trigonal NaLaS₂ in P3̄m1, no. 164; r2SCAN+rVV10; formation enthalpy -2.1 eV per atom
Mn4FeIr in P4/nmm; r2SCAN; theoretical density 9.47 g/cm^3; formation energy with respect to competing phases 54 meV per atom; cohesive energy 4.31 eV per atom; total density of states (TDOS) at EF 0.54 per eV per atom
tetragonal PrMn₂Si₂ in I4/mmm, no. 139; r2SCAN (remark: 4f moments left out); highest magnetic moment on any atom 3.46 μB; saturation magnetization 0.00 T; spin polarization ratio at the Fermi energy (absolute value) 0.0 %; energy change from FM to the most stable non-FM ordering -89 meV per magnetic atom
Ca2Fe2O5 in Pmc21; r2SCAN+U; volume per atom 13 A^3/atom; vs experiment: Ca2Fe2O5 (Pnma): volume = 12.40 Å³/atom (diffraction)
BeAl2SiAs4 in I-42m; r2SCAN+rVV10; formation enthalpy -0.4 eV per atom
orthorhombic B₂TeSe₂ in Cmcm, no. 63; r2SCAN+rVV10; volume per atom 24 A^3/atom
monoclinic Sc₄B₅C₁₁ in Pm, no. 6; PBE; theoretical density 3.38 g/cm^3; formation energy with respect to competing phases 57 meV per atom; cohesive energy 7.05 eV per atom; total density of states (TDOS) at EF 0.16 per eV per atom
trigonal ZrSnCl₆ in P3̄1c, no. 163; HSE06; calculated min. direct gap 3.70 eV
monoclinic Ca₄Mn₃O₇ in C2/m, no. 12; r2SCAN+U; theoretical density 4.13 g/cm^3; formation energy with respect to competing phases 20 meV per atom
Ca2MnO4 in I4/mmm; r2SCAN+U; theoretical density 4.11 g/cm^3; formation energy with respect to competing phases 7 meV per atom; vs experiment: density = 4.067 g/cm³ (K2NiF4 type, powder, 298 K, from measured lattice constants, X-ray density)
monoclinic KSc(SO₄)₂ in C2/m, no. 12; an optimally tuned hybrid; calculated energy gap 9.1 eV
monoclinic LiNiVF₇ in C2, no. 5, element: Li; r2SCAN+U; E_hull after complete Li extraction 80 meV per atom